DFT results

Formula, Space group, measured, Theory, Largest site-resolved magnetic moment [Bohr magnetons], Saturation magnetic polarisation J_s [T], Energy advantage of parallel spin alignment over the best alternative arrangement [meV per magnetic atom]
Ca2CuFeO3S, No. 129, "Ca2CuFeO3S (P-42m): ordered moment = 3.78 μB (for Fe, 8 K, neutron powder diffraction)", r2SCAN, 3.60, 0.00, -283